First-principles data

* TaWO5 [Amm2], +4.5% biaxial strain parallel to (100): GGA-PBE DOS within ~0.2 eV of EF 0.360 states/eV per atom
* Na6CSe [P-6m2]: GGA-PBE DOS within ~0.2 eV of EF 0.214 states/eV per atom
* Fe7Ru [P-6m2], at 8 GPa: optB88-vdW (remark: doubtful) DOS within ~0.2 eV of EF 1.142 states/eV per atom
* ZrSnTe4, sheet: GGA-PBE DOS within ~0.2 eV of EF 0.345 states/eV per atom
* HfNbN2 [P-6m2], constrained to the HfZrN2 lattice: SCAN DOS within ~0.2 eV of EF 0.466 states/eV per atom
* PdPtSi [P-62m]: GGA-PBEsol DOS within ~0.2 eV of EF 0.180 states/eV per atom
* MgCd2NiO4 [P3m1]: GGA-PBEsol DOS within ~0.2 eV of EF 0.228 states/eV per atom, spin polarisation in the vicinity of the Fermi level -82.05 %, largest local magnetic moment (spin contribution) 1.438 μB
* AuAl2Bi2 [C2/c], -1% [001] uniaxial strain: GGA-PBE DOS within ~0.2 eV of EF 0.335 states/eV per atom
* L12 Ni3Si: rSCAN (remark: doubtful) DOS within ~0.2 eV of EF 0.479 states/eV per atom
* TaTi3Si3Ge [Pm], +3.6% [100]/[010] shear strain: MS2 DOS within ~0.2 eV of EF 0.550 states/eV per atom
* rutile VO2 [P4_2/mnm], (001) biaxial strain, ε∥ = +2%, ε⊥ = 0: GGA-PBEsol DOS within ~0.2 eV of EF 0.541 states/eV per atom, spin polarisation in the vicinity of the Fermi level 84.62 %, largest local magnetic moment (spin contribution) 1.024 μB, mean biaxial stress (tension positive) 9.988 GPa
* CaAl2 [P6/mmm], starting from the P-3m1 structure: r²SCAN DOS within ~0.2 eV of EF 0.391 states/eV per atom, relative energy E_rel (reference: P6/mmm structure) 1.24 meV atom⁻¹
* Zr2CSn MAX phase, +1.6% [11-20] uniaxial strain: GGA-PBE DOS within ~0.2 eV of EF 0.404 states/eV per atom, E_strained − E_unstrained 2.486 meV atom⁻¹, tension-positive uniaxial stress 2.881 GPa
* Au2CoSn [Fm-3m], on the lattice of Au2PdSn: GGA-PBEsol DOS within ~0.2 eV of EF 1.204 states/eV per atom, Fermi velocity averaged over the Fermi surface 2.421 10⁵ m/s, spin polarisation in the vicinity of the Fermi level -68.14 %, largest local magnetic moment (spin contribution) 1.561 μB
* TiNiGePb [Pmn2_1]: GGA-PBEsol DOS within ~0.2 eV of EF 0.435 states/eV per atom
* PbSi3C2Ge2 [P3m1], at p = 4 GPa: GGA-PBE DOS within ~0.2 eV of EF 0.209 states/eV per atom
* ordered Hf0.25Zr0.75 [P6_3/mmc]: PW91 DOS within ~0.2 eV of EF 0.926 states/eV per atom
* AgCuIn [I4mm], +1% uniaxial strain along [001]: SCAN DOS within ~0.2 eV of EF 0.235 states/eV per atom, Fermi velocity averaged over the Fermi surface 12.66 10⁵ m/s
* FeCoNiAl [P4mm], +4.5% shear strain between [100] and [001]: GGA-PBEsol DOS within ~0.2 eV of EF 0.910 states/eV per atom, Fermi velocity averaged over the Fermi surface 2.296 10⁵ m/s, spin polarisation in the vicinity of the Fermi level -59.31 %, largest local magnetic moment (spin contribution) 2.747 μB, E_strained − E_unstrained 9.018 meV atom⁻¹, τ 5.672 GPa
* purple plague (AuAl2) [Fm-3m]: LDA (VWN) DOS within ~0.2 eV of EF 0.307 states/eV per atom, Fermi velocity averaged over the Fermi surface 10.90 10⁵ m/s
* Hf3SSe4Te [P3m1]: r²SCAN DOS within ~0.2 eV of EF 0.119 states/eV per atom
* HfVO4 [Cmmm], on the lattice of TiVO4: BLYP DOS within ~0.2 eV of EF 0.591 states/eV per atom, spin polarisation in the vicinity of the Fermi level 99.99 %, largest local magnetic moment (spin contribution) 0.961 μB
* Pt3PdSi4 [Pm], +3.6% [001]/[100] shear strain: r²SCAN DOS within ~0.2 eV of EF 0.220 states/eV per atom
* CoPdPAs [Pmm2]: r²SCAN DOS within ~0.2 eV of EF 0.461 states/eV per atom
* SnPtTe4 [P2/m], -1.2% [010] uniaxial strain: GGA-PBE DOS within ~0.2 eV of EF 0.338 states/eV per atom, E_strained − E_unstrained 0.915 meV atom⁻¹, tension-positive uniaxial stress -0.837 GPa
* TlBiS2 [P63/mmc], on the lattice of TlInS2: GGA-PBEsol DOS within ~0.2 eV of EF 0.035 states/eV per atom, Hill shear modulus 25.38 GPa, aggregate Young's modulus Y (VRH) 68.08 GPa, C11 89.20 GPa, C12 56.45 GPa, C13 61.55 GPa
* TiMoN2 [P-6m2], -3% biaxial strain in the (10-10) plane, other dimensions held: GGA-PBE DOS within ~0.2 eV of EF 0.371 states/eV per atom, Fermi velocity averaged over the Fermi surface 2.250 10⁵ m/s, E_strained − E_unstrained 47.29 meV atom⁻¹, mean biaxial stress (tension positive) -27.17 GPa
* TiOTe [P3m1]: WC DOS within ~0.2 eV of EF 0.665 states/eV per atom, Fermi velocity averaged over the Fermi surface 1.964 10⁵ m/s
* VPt3 [Pm-3m]: r²SCAN DOS within ~0.2 eV of EF 0.923 states/eV per atom, spin polarisation in the vicinity of the Fermi level 58.56 %, largest local magnetic moment (spin contribution) 1.717 μB [experiment: VPt3 (phase not stated): ordered moment = 1 μB (for V, 1.7 K, atomically ordered)]
* GaBPAs [P3m1], -1.6% biaxial strain parallel to (0001): GGA-PBEsol DOS within ~0.2 eV of EF 0.149 states/eV per atom, E_strained − E_unstrained 5.689 meV atom⁻¹, mean biaxial stress (tension positive) -3.433 GPa
* hexagonal BaCoO3, (0001) biaxial strain, ε∥ = +2%, ε⊥ = 0: GGA-PBEsol DOS within ~0.2 eV of EF 0.471 states/eV per atom, spin polarisation in the vicinity of the Fermi level -96.85 %, largest local magnetic moment (spin contribution) 0.798 μB, E_strained − E_unstrained 6.592 meV atom⁻¹, mean biaxial stress (tension positive) 4.253 GPa [experiment: unstrained BaCoO3 (hexagonal, chains of face-sharing CoO6 octahedra, P63/mmc): ordered moment = 0.53 μB (for Co, neutron powder diffraction)]
* Si2VMo2N5 [R3m], +0.75% [0001] uniaxial strain: LDA DOS within ~0.2 eV of EF 0.433 states/eV per atom